Computed values

Formula  Symmetry  Case  Method  Remark  Cell volume per atom [Å^3/atom]  experiment
Cr<sub>3</sub>S<sub>5</sub>SeV  P1, no. 1  -  r2SCAN  not the ground state  18.1  -
Pb<sub>2</sub>S<sub>2</sub>SeSn  C2/c, no. 15  -  PBEsol  -  26.0  -
Ge<sub>2</sub>MoSb<sub>2</sub>Zr  P4mm, no. 99  -  BEEF-vdW  -  19.9  -
Au<sub>2</sub>Mo<sub>3</sub>Ta  Amm2, no. 38  -  EAM (force field)  doubtful: it relaxed to a cell whose proportions differ from the given one's by over 8%  16.8  -
Cu<sub>2</sub>MgS<sub>2</sub>Se  I-4m2, no. 119  -  WC  -  20.1  -
Mn3Si  Fm-3m  -  r2SCAN  -  10.8  volume = 11.67 Å³/atom (diffraction)
FeGaRhZr  F-43m, no. 216  at 9 GPa  SCAN  -  13.9  -
MoNb<sub>2</sub>Pt  P4/mmm, no. 123  -  r2SCAN-L  -  16.9  -
Cu<sub>2</sub>InNi  P4/mmm, no. 123  -  r2SCAN-L  -  13.6  -
GaHf<sub>2</sub>Pt<sub>2</sub>Sb  I-42d, no. 122  -  PET-OMAD-S (machine-learned potential)  -  20.1  -
AlB<sub>4</sub>N<sub>5</sub>  R3m, no. 160  +1% biaxial strain in the (0001) plane  PBEsol  -  6.9  -
B<sub>4</sub>TiY  Immm, no. 71  -  r2SCAN  -  10.3  -
AlBPSb  P3m1, no. 156  -1% biaxial strain in the (0001) plane  PBEsol+SOC  -  19.0  -
PtCu2  Fm-3m  -  LDA  -  15.1  -
As<sub>4</sub>Ge<sub>3</sub>  I-43d, no. 220  -  HSE06  -  22.9  -
TiHf3B4  Pmm2  -  optB86b-vdW  -  12.3  -
Cu3Au-type GeMn<sub>3</sub>  -  -  r2SCAN+rVV10  -  13.4  -
Y3Ga5O4  C2  -  r2SCAN+D3(BJ)-ATM  -  17.5  -
Tl2PdO2  Cmc21  -  HSE06  doubtful: it relaxed to a cell whose proportions differ from the given one's by over 8%  21.8  -
CaHfF6  Fm-3m  -  LDA  doubtful: the cell's symmetry or starting geometry may have kept it from a lower structure  18.2  -
L12 titanium trialuminide  Pm-3m, no. 221  -  EAM (force field)  -  17.0  -
InTa$_4$C$_2$P  P$\bar{6}$m2  -  MS-B86bl  -  14.5  -
antifluorite magnesium silicide  -  -  r2SCAN+D4  -  20.9  volume = 21.34 Å³/atom (diffraction)
HgZn3Te2S2  Cm  -  PET-OMAD-S (machine-learned potential)  -  24.9  -